Simulation summary

## ZrB2 (P6/mmm)
r2SCAN results
unit cell dimension a: 3.168 Å
unit-cell edge length c: 3.551 Å
measured: a = 3.17, c = 3.532 Å (polycrystal, X-ray diffraction)

## planar-constrained hexagonal h-GaN with 25% of the cations replaced by Ca and 25% by Hf, unstressed, disorder represented by a single Ga₂₄Ca₁₂Hf₁₂N₄₈ quasirandom cell
r2SCAN results
remark: not checked against measurements
a-axis length: 3.606 Å
unit-cell edge c: 4.696 Å

## Zn/Hf co-substituted wurtzite Al₀.₆₇Sc₀.₃₃N with cation-site fractions of 8.33% Zn and 8.33% Hf, unstressed, disorder represented by a single Al₂₄Sc₁₆Hf₄Zn₄N₄₈ quasirandom cell
HSE06 results
remark: not checked against measurements
a-axis length: 3.338 Å
unit-cell edge c: 4.971 Å

## rock-salt phase of AlN containing 8.33 at.% Be (cation basis) and 8.33 at.% O (anion basis), unstressed, disorder represented by a single Al₄₄Be₄N₄₄O₄ quasirandom cell
r2SCAN results
remark: not checked against measurements
a-axis length: 4.024 Å